| Compound | Space group | Case | Functional | Remark | Result | measured |
|---|---|---|---|---|---|---|
| CdInAlTe4 | I-4 | - | mTASK | - | calculated band-gap energy 2.3 eV | - |
| Cu6SnWSe8 | F-43m | - | GGA-PBEsol | - | longitudinal acoustic velocity (polycrystalline average) 3.665 km s⁻¹; transverse wave speed c_T in a polycrystalline solid 1.851 km s⁻¹; Debye temperature from elastic wave velocities 220.7 K | - |
| beta-Ga2O3 | C2/m | +2% biaxial strain in the (001) plane | r²SCAN | - | longest O–neighbour distance in the first coordination sphere 2.103 angstrom; (001) out-of-plane strain -1.153 % | - |
| Ga3AlPAs3 | Pmm2 | under uniaxial strain of +0.75% in the [010] direction | r²SCAN | without LO-TO splitting | highest-frequency Γ mode without LO–TO splitting 416 1/cm | - |
| KRbNa2Cd2Te4 | C222 | - | AM05 | doubtful: it includes the strain energy of another functional's geometry | formation energy referenced to the I-4m2 phases of RbNaCdTe2 and KNaCdTe2 0.488 meV/atom | - |
| Mg2HgZnSe4 | P-4m2 | - | MS2 | doubtful: it includes the strain energy of another functional's geometry | E_f -0.9 eV atom⁻¹ | - |
| calcium arsenide (Ca3As2) | P-3m1 | - | HSE | - | calculated band-gap energy 1.4 eV | - |
| Zr2VAl3 | R-3m | - | TM | - | total magnetic moment per atom 0.1 μB per atom | - |
| PbSi4C5 | I-4 | - | r²SCAN | - | E_f 0.0 eV atom⁻¹ | - |
| Li2ScGaSe4 | I-4 | - | vdW-DF3-opt1 | - | lowest optical phonon frequency at Γ (imaginary shown as negative) 62.17 1/cm | - |
| Sn3SSe3Te2 | P3m1 | - | rVV10 | - | atomic volume 28 Å^3/atom | - |
| IrSb | P6_3/mmc | - | r²SCAN | without LO-TO splitting | highest-frequency Γ mode without LO–TO splitting 181 1/cm | - |
| NaLi2Ac3Sb3H3 | R3 | - | r²SCAN | - | E_f -1.0 eV atom⁻¹ | - |
| Ba4CaTe5 | I4/mmm | +0.8% biaxial strain parallel to (110) | TASK | - | calculated smallest valence-to-conduction band gap at the same k-point 2.944 eV | - |
| WO3 | P-421m | +1.5% biaxial strain in the (001) plane | B3LYP | - | atomic volume 14 Å^3/atom | unstrained WO3 (P21/c): volume 13.22 Å³/atom (diffraction) |
| SnSi5 | Cmc21 | - | r²SCAN | without LO-TO splitting | highest-frequency Γ mode without LO–TO splitting 508 1/cm | - |
| Ag2CuAl3 | P-3m1 | - | HSE | - | calculated band-gap energy 0.0 eV | - |
| ZrPtAg | I4mm | - | GGA-PBEsol | - | atomic volume 18 Å^3/atom | - |
| Pt2Au3 | R-3m | +1% biaxial strain parallel to (0001) | r²SCAN | - | lowest optical phonon frequency at Γ (imaginary shown as negative) 32.90 1/cm | - |
| beryllium telluride (BeTe) | P-3m1 | - | r2SCAN+rVV10 | - | atomic volume 24 Å^3/atom | - |
| BaCaIn2Al2Te8 | P422 | -1% biaxial strain in the (001) plane | GGA-PBEsol | - | atomic volume 33 Å^3/atom | - |
| magnesium hexafluorostannate (MgSnF6) | P312 | - | GGA-PBEsol | - | ε_s 5 | - |
| BaSc2Ag3 | P4/mmm | - | r2SCAN+SOC | - | electronic DOS in a window of about ±0.2 eV centered on the Fermi energy 0.709 states/eV per atom | - |
| Ga4PAs2Sb | P-42m | - | GFN1-xTB (tight binding) | - | lowest optical phonon frequency at Γ (imaginary shown as negative) 53.39 1/cm | - |
| RhAgCu4 | P4/mmm | - | GGA-PBEsol | - | E_f 0.1 eV atom⁻¹ | - |
| YCu4Ag | F-43m | - | PET-OMat-S (machine-learned potential) | - | K_0 98 GPa | - |
| CuGePSe | R3m | - | HSEsol | - | calculated band-gap energy 0.0 eV | - |
| CaAuP | P6_3/mmc | - | r²SCAN | - | lowest optical phonon frequency at Γ (imaginary shown as negative) 57.36 1/cm | - |
| BaPtAl6 | P4/mmm | - | GGA-PBEsol | - | K_0 80 GPa | - |
| CsKH2I4 | I422 | at p = 0.5 GPa | GGA-PBEsol | - | lowest optical phonon frequency at Γ (imaginary shown as negative) 17.17 1/cm | - |
| dicobalt nitride (Co2N) | Pnnm | - | mBEEF | - | electronic DOS in a window of about ±0.2 eV centered on the Fermi energy 0.720 states/eV per atom | - |
| W2Mo2Si7Ge | I4mm | at p = 4.5 GPa | GGA-PBEsol | - | lowest optical phonon frequency at Γ (imaginary shown as negative) 156.0 1/cm | - |